First-principles data

[GGA-PBE] Mg3Cu5As4 (space group P4mm): volume = 16.3 Å³/atom
[r²SCAN] Ba3Pd2Tl (space group #164): volume = 31.8 Å³/atom
[r2SCAN+U] LiLa2FeO6 (space group C2/m): volume = 11.3 Å³/atom
[r²SCAN] Pt3Cd2Ge (space group #166): volume = 17.2 Å³/atom
[r²SCAN] AuCu3-type UGe3 (space group #221): volume = 19.0 Å³/atom; vs experiment: volume = 18.60 Å³/atom (diffraction)
[r²SCAN] ScNiSn (space group #62): volume = 18.0 Å³/atom; vs experiment: volume = 18.03 Å³/atom (diffraction)
[HSE06+D3] Cu4TeI2 (space group #160), spin-restricted: volume = 22.3 Å³/atom
[r²SCAN] PrGaO3 (space group #74): volume = 11.7 Å³/atom
[vdW-DF-cx] SrSeCl (space group C2/m): volume = 26.3 Å³/atom
[r²SCAN] HoPtAs (space group #194): volume = 19.8 Å³/atom
[r²SCAN] CsMoO3(OH) (space group #14): volume = 18.3 Å³/atom
[r²SCAN] Cs2HfF6 (space group #164): volume = 19.5 Å³/atom; vs experiment: volume = 19.65 Å³/atom (diffraction)
[r²SCAN] CaSeO4 (space group Cmce): volume = 13.8 Å³/atom
[r2SCAN+rVV10] Zr6CCl12 (space group #148): volume = 22.5 Å³/atom
[GGA-PBE] ZrPS (space group #71): volume = 18.1 Å³/atom
[r2SCAN+D4] BN (space group #194): volume = 9.6 Å³/atom; vs experiment: volume = 9.04 Å³/atom (diffraction)